{"formula": "triclinic K2LiO24P3Ta6", "sg": "No. 1", "xc": "HSE06 hybrid DFT", "theoretical Eg^dir [eV]": 4.79, "theoretical band gap in the presence of spin-orbit coupling [eV]": 4.70, "density ρ [g/cm3]": 5.17, "decomposition energy (negative if stable) [meV atom⁻¹]": -8}
{"formula": "Ca2Nb3O8", "sg": "C2/m", "xc": "HSE06 hybrid DFT", "theoretical Eg^dir [eV]": 1.37, "theoretical band gap in the presence of spin-orbit coupling [eV]": 1.10}
{"formula": "orthorhombic BaNd2S4", "sg": "No. 62", "xc": "HSE06 hybrid DFT", "remark": "4f levels left out", "theoretical Eg^dir [eV]": 2.58, "theoretical band gap in the presence of spin-orbit coupling [eV]": 2.57}
{"formula": "hexagonal As2In2Sr", "sg": "No. 194", "xc": "r2SCANh", "theoretical Eg^dir [eV]": 0.43, "density ρ [g/cm3]": 5.48, "decomposition energy (negative if stable) [meV atom⁻¹]": -66}
{"formula": "rhombohedral Ba3O4Zn", "sg": "No. 167", "xc": "HSE06 hybrid DFT", "theoretical Eg^dir [eV]": 3.50}
{"formula": "cubic CrGeRu2", "sg": "No. 225", "xc": "r2SCAN meta-GGA", "theoretical Eg^dir [eV]": 0.14}
{"formula": "tetragonal CsMg4P3", "sg": "No. 123", "xc": "HSE06 hybrid DFT", "theoretical Eg^dir [eV]": 2.10, "theoretical band gap in the presence of spin-orbit coupling [eV]": 2.02}
{"formula": "calcium metagermanate perovskite", "sg": "No. 62", "xc": "HSE06 hybrid DFT", "theoretical Eg^dir [eV]": 3.96}
{"formula": "rock-salt yttrium(III) nitride", "sg": "No. 225", "measured": "smallest direct gap 1.45 eV (powder, optical absorption edge), band gap 1.5 eV, density 5.87 g/cm³ (cubic)", "xc": "HSE06 hybrid DFT", "theoretical Eg^dir [eV]": 1.54, "theoretical band gap in the presence of spin-orbit coupling [eV]": 1.06, "density ρ [g/cm3]": 5.87, "decomposition energy (negative if stable) [meV atom⁻¹]": -306}
{"formula": "orthorhombic FeKLi2O3", "sg": "No. 63", "xc": "r2SCAN+U", "theoretical Eg^dir [eV]": 3.37}
{"formula": "monoclinic Dy2MgO6Ti", "sg": "No. 14", "xc": "r2SCAN0", "remark": "4f levels left out", "theoretical Eg^dir [eV]": 6.34}
{"formula": "triclinic strontium metagermanate", "sg": "No. 2", "measured": "SrGeO3 (cubic perovskite, Pm-3m): smallest direct gap 3.5 eV", "xc": "HSE06 hybrid DFT", "theoretical Eg^dir [eV]": 5.15}
{"formula": "Rb2CdGeSe4", "sg": "Fddd", "xc": "HSE06 hybrid DFT", "theoretical Eg^dir [eV]": 2.97, "theoretical band gap in the presence of spin-orbit coupling [eV]": 2.93}
{"formula": "monoclinic AgCsTe3Zr", "sg": "No. 11", "xc": "HSE06 hybrid DFT", "theoretical Eg^dir [eV]": 0.79, "theoretical band gap in the presence of spin-orbit coupling [eV]": 0.54}
{"formula": "rhombohedral sodium yttrium oxide", "sg": "No. 166", "xc": "r2SCAN meta-GGA", "theoretical Eg^dir [eV]": 5.16}
{"formula": "orthorhombic Ba2O5Sc2", "sg": "No. 55", "xc": "HSE06 hybrid DFT", "theoretical Eg^dir [eV]": 4.32, "theoretical band gap in the presence of spin-orbit coupling [eV]": 4.17}
{"formula": "monoclinic IrK3O4", "sg": "No. 13", "xc": "r2SCAN meta-GGA", "theoretical Eg^dir [eV]": 0.06}
{"formula": "Y11Al20MoO48", "sg": "F222", "xc": "r2SCAN0", "theoretical Eg^dir [eV]": 3.78, "density ρ [g/cm3]": 4.68, "decomposition energy (negative if stable) [meV atom⁻¹]": 17}
{"formula": "triclinic BBaS3", "sg": "No. 1", "xc": "HSE06 hybrid DFT", "theoretical Eg^dir [eV]": 2.65, "theoretical band gap in the presence of spin-orbit coupling [eV]": 2.62}
{"formula": "monoclinic hexaindium heptasulfide", "sg": "No. 11", "measured": "band gap 0.64 eV (single crystal, electrical conductivity and Hall coefficient against temperature), band gap 0.75 eV (intrinsic dark conductivity)", "xc": "HSE06 hybrid DFT", "theoretical Eg^dir [eV]": 0.81, "theoretical band gap in the presence of spin-orbit coupling [eV]": 0.81}
{"formula": "monoclinic AsCd2P3Si2", "sg": "No. 5", "xc": "HSE06 hybrid DFT", "theoretical Eg^dir [eV]": 1.88, "theoretical band gap in the presence of spin-orbit coupling [eV]": 1.87}
{"formula": "BiAsS3", "sg": "Pna21", "xc": "r2SCAN meta-GGA", "theoretical Eg^dir [eV]": 1.69}
{"formula": "Co(SCN)2", "sg": "C2/m", "measured": "band gap 3.2 eV (powder, diffuse reflectance)", "xc": "HSE06 hybrid DFT", "theoretical Eg^dir [eV]": 1.90}
{"formula": "hexagonal Ba3GaN3", "sg": "No. 176", "xc": "HSE06 hybrid DFT", "theoretical Eg^dir [eV]": 1.29, "theoretical band gap in the presence of spin-orbit coupling [eV]": 1.18}